Computed values

We ran DFT (r2SCAN) on the (1 0 -1) facet of X2-Y₂SiO₅ (space group C2/c) and found that its surface formation energy is 1.1 J m⁻². When orthorhombic PdZnIn (space group Cmcm) is calculated with r2SCAN+rVV10, the spin polarization of the current (negative for minority spin) is 0.00 %, the root-mean-square Fermi speed ⟨v_F²⟩^(1/2) is 9.79 10⁵ m/s, the minimum plasma frequency over all directions is 5.00 eV, the resistivity scaling figure of merit ρ_0 × λ is 12.6 10⁻¹⁶ Ω m², the best-axis ρλ product is 9.9 10⁻¹⁶ Ω m² and the ρλ along the worst axis is 17.9 10⁻¹⁶ Ω m². When the (1 1 -1) facet of monoclinic CuScAs₂O₇ (space group C2) is calculated with DFT (r2SCAN) (remark: may be polar), the surface formation energy is 0.7 J m⁻². We ran DFT (r2SCAN) on hexagonal ErHPo (space group P-6m2) and found that its density is 10.38 g/cc and its energy above the lowest-energy combination of other phases is -8 meV/atom. When NbP (space group I41md) is calculated with DFT (r2SCAN), the net magnetization is 0.0 Bohr magnetons per atom. We ran r2SCAN0 on 2H-CuAlO2 (space group P63/mmc) and found that its theoretical E_gap is 4.6 eV. We ran r2SCAN+U on orthorhombic SrMnO₂I (space group Cmcm) (remark: without scattering by spins) and found that its lattice thermal conductivity along the a axis at 300 K from the Boltzmann transport equation with r2SCAN+U is 3.13 W m⁻¹ K⁻¹, its lattice thermal conductivity along the b axis at 300 K (BTE, r2SCAN+U) is 1.19 W m⁻¹ K⁻¹, its c-axis lattice thermal conductivity at 300 K from the Boltzmann transport equation with r2SCAN+U is 7.84 W m⁻¹ K⁻¹, its largest principal value of the r2SCAN+U BTE lattice thermal conductivity tensor at 300 K is 7.84 W m⁻¹ K⁻¹ and its directionally averaged isotopically pure lattice thermal conductivity κ_lat at 300 K from the Boltzmann transport equation with r²SCAN+U is 4.06 W m⁻¹ K⁻¹. When triclinic MgMn₂(PO₄)₂F₂ (space group P-1) is calculated with r2SCAN+U, the net magnetization is 0.0 Bohr magnetons per atom. We ran r2SCAN+U on Fe9O10 (space group P-1) and found that its theoretical offset of the absorption edge above E_g is 0.13 eV, its refractive-index anisotropy at 589 nm is 0.599 and its real refractive index (589 nm) is 2.23. When Fe5B3 (space group I4/mcm) is calculated with DFT (r2SCAN), the density is 7.21 g/cc, the energy above the lowest-energy combination of other phases is 11 meV/atom, the cohesive energy (E_coh) is 5.47 eV/atom and the total DOS at the Fermi energy is 0.46 per eV per atom. When tetragonal Y₂CdGe₂ (space group P4/mbm) is calculated with DFT (r2SCAN), the density is 6.47 g/cc, the energy above the lowest-energy combination of other phases is -37 meV/atom, the cohesive energy (E_coh) is 4.23 eV/atom and the total DOS at the Fermi energy is 0.29 per eV per atom. When Ba6Cd2Zn (space group Fmmm) is calculated with DFT (r2SCAN), the heat of formation is -0.2 eV/atom. We ran r2SCAN+rVV10 on orthorhombic Sc₅Tl₂Bi₂ (space group Cmce) and found that its spin polarization of the current (negative for minority spin) is 91 %, its root-mean-square Fermi speed ⟨v_F²⟩^(1/2) is 1.38 10⁵ m/s, its minimum plasma frequency over all directions is 0.76 eV, its resistivity scaling figure of merit ρ_0 × λ is 72.0 10⁻¹⁶ Ω m², its best-axis ρλ product is 55.3 10⁻¹⁶ Ω m² and its ρλ along the worst axis is 110.6 10⁻¹⁶ Ω m². We ran Boltzmann equation in the hybrid HSE06 on hexagonal Sr₃(BO₃)As (space group P6₃/mmc) and found that its off-diagonal share of the phonon thermal conductivity at 300 K calculated with HSE06 is 6.49 %, its κ_L,max/κ_L,min at 300 K (HSE06, BTE) is 1.16, its smallest eigenvalue of κ_lat (HSE06, phonon BTE, T = 300 K) is 2.26 W m⁻¹ K⁻¹, its mean relative phonon linewidth at 300 K (HSE06) is 2.4 % and its average lattice thermal conductivity at 300 K from the Boltzmann transport equation (HSE06) is 2.50 W m⁻¹ K⁻¹. When monoclinic B₄C (space group Cm) is calculated with a calculation of effective masses (r2SCAN on HSE06's structure, without spin-orbit coupling), the splitting between the top two valence bands at the VBM is 1.27 eV. When BaPdCuAl5 (space group P4mm) is calculated with DFT (r2SCAN), the volume per atom is 20 A^3/atom. When tetragonal Ga₄Bi₃As (space group I-42m) is calculated with Boltzmann equation in r2SCAN+rVV10, the wave-like tunneling fraction of the lattice thermal conductivity at 300 K from the Boltzmann transport equation with r2SCAN is 1.00 % and the average relative linewidth ⟨Γ/ω⟩ at 300 K from the r2SCAN phonon Boltzmann equation is 1.00 %. When monoclinic Ba₂LaRuO₆ (space group C2/m) is calculated with PBEsol, on the structure from r2SCAN, of the electrons alone, at long wavelengths, the index of refraction (GGA-PBEsol) is 2.752 and the birefringence Δn calculated with PBEsol is 0.188. When orthorhombic Mo₃Al₂Si₄ (space group C222) is calculated with DFT (r2SCAN), the volume per atom is 14 A^3/atom. Experimentally, Ga2Te5 (I4/m) has a smallest direct gap of 1.36 eV (film, optical absorption corrected for scattering). We ran an optimally tuned hybrid with spin-orbit coupling on tetragonal Ga₂Te₅ (space group I4/m) and found that its theoretical E_gap is 1.4 eV. When monoclinic W₂P₃ (space group C2/m) is calculated with DFT (r2SCAN), the volume per atom is 16 A^3/atom. When bcc Fe (space group Im-3m) is calculated with r2SCAN+rVV10, the heat of formation is 0.0 eV/atom. We ran anisotropic Eliashberg theory in r2SCAN on orthorhombic SrNiIn₄ (space group Cmcm) and found that its anisotropic Eliashberg T_c (r2SCAN, with any spin-orbit correction) is 0.0 K. We ran DFT (r2SCAN) on the (2 1 1) facet of CsCl-type OsSi and found that its WF is 5.0 eV. We ran DFT (r2SCAN) on Sc5Ni2Sb (space group I4/mcm) and found that its B_0 is 80 GPa. We ran r2SCAN+U+rVV10 on monoclinic Gd₂W₄O₁₅ (space group P2₁/c) (remark: the magnetic order is undecided) and found that its largest site-resolved magnetic moment is 6.86 Bohr magnetons, its magnetisation μ_0M is 0.00 T and its energy by which FM order is favored over the best competing order is 0.0 meV per magnetic atom. When tetragonal Tb₂Fe₃Si₅ (space group P4/mnc) is calculated with DFT (r2SCAN) (remark: 4f moments left out), the largest site-resolved magnetic moment is 0.93 Bohr magnetons, the magnetisation μ_0M is 0.00 T and the spin polarization ratio at the Fermi energy (absolute value) is 0.00 %. We ran DFT (r2SCAN) on the (0 1 0) facet of monoclinic La₄CoSn (space group C2/m) and found that its surface formation energy is 0.7 J m⁻². As measured, Ca3Al2O6 (Pa-3) has a formation enthalpy of -3.3805 eV/atom (298.15 K). When rhombohedral Ca₃Al₂O₆ (space group R3) is calculated with PBE0, the heat of formation is -3.1 eV/atom. When orthorhombic Ti₃V (space group Cmcm) is calculated with r2SCAN, from the Fermi surface, the directionally averaged Drude plasma energy is 3.08 eV. When γ-TiCu (gap: HSE06, wavelength: 248, period: 100, width: 30, height: 150) is calculated with Meep, on PBEsol, the WGP extinction ratio at 248 nm is 29.1 dB and the WGP transmittance at 248 nm is 49 %. We ran r2SCAN+rVV10, for the best-conducting or the mean polarisation on monoclinic TaMo₅ (space group C2/m) (remark: above a zero of ε1 at 2.06 eV that is too damped to count) and found that its energy of the first plasmon for the polarisation of highest conductivity or averaged over polarisations is 11.11 eV.